DFT results

Calculations on Zn$_3$SSe$_2$ (space group I$\bar{4}$m2) ((001)-plane biaxial strain: +0.8%) with evGW0@r2SCAN yield a calculated lowest direct bandgap of 2.991 eV.

Calculations on AgCuSn4 (space group P4/mmm) with HSE06 yield a compression modulus of 64 GPa.

Calculations on NbIr (space group Cmmm) with PBEsol+DMFT yield a largest lasting magnetic moment of any d shell in the paramagnetic regime of 0.112 μ_B, a largest instantaneous d-shell magnetic moment of 1.721 μ_B and a mass enhancement m*/m of 1.090.

With PBEsol, we obtain for MgCdO$_2$ (space group R$\bar{3}$m) ((0001)-plane biaxial strain: +1.6%) a total energy per atom referenced to zero strain of 4.438 meV atom⁻¹ and an average in-plane stress (tensile positive) of 4.070 GPa.

With PBEsol, we obtain for LuMoO$_4$Cl (space group P$\bar{1}$) a lowest q = 0 optical phonon frequency ν$_{opt}$ (minus sign if imaginary) of 60.08 cm-1, a direction-averaged optical dielectric constant of 3.899 and a long-wavelength refractive index n$_∞$ averaged over polarisation directions of 1.974.

Calculations on YSbO4 (space group P21/c) with mTASK yield a CBM effective mass of 0.52 m_e.

Calculations on Ca$_3$PBr$_3$ (space group Pm$\bar{3}$m) (ε_[001] = -1.5%, uniaxial) with r2SCAN yield a total energy per atom referenced to zero strain of 1.946 meV atom⁻¹ and a uniaxial stress (tension positive) of -1.483 GPa.

With r2SCAN, we obtain for SrAlN (space group P4/nmm) a formation energy per atom of -0.78 eV/atom.

With LDA+U, we obtain for NiC$_2$N$_2$S$_2$ (space group P$\bar{1}$) a largest on-site spin moment of 1.604 μ_B. Experimentally, NiC2N2S2 (C2/m) has an ordered moment of 1.75 μB (for Ni, 1.5 K, neutron powder diffraction).

Calculations on IBr3 (space group P-1) (at 2 GPa) with LDA (remark: without LO-TO splitting) yield a highest-frequency Γ mode without LO–TO splitting of 220 cm-1.

Calculations on Sc3As2S (space group P-3m1) (+3.6% biaxial strain in the (0001) plane) with PBEsol yield a near-Fermi-level density of states (DOS, window half-width ≈ 0.2 eV) of 0.330 states/eV per atom, a total energy per atom referenced to zero strain of 24.45 meV atom⁻¹ and an average in-plane stress (tensile positive) of 5.525 GPa.

Calculations on SrMgSe$_2$ (space group R$\bar{3}$m) ((0001)-plane biaxial strain: +1.5%) with LDA yield a volume of 24.4 Å³/atom.

Calculations on SrOs$_2$O$_6$ (space group P$\bar{3}$1m) with MACE-MPA-0 (machine-learned potential) yield a compression modulus of 83 GPa.

Calculations on cubic Fr2AgInCl6 (space group #225) with PBEsol yield a birefringence (n$_e$ − n$_o$) of 0.000.

Calculations on NaGeAs (space group P3m1) with PBEsol (remark: without LO-TO splitting) yield a highest-frequency Γ mode without LO–TO splitting of 268 cm-1.

With PBEsol, we obtain for Hg$_4$Se$_2$STe (space group Pm) a volume of 29.3 Å³/atom.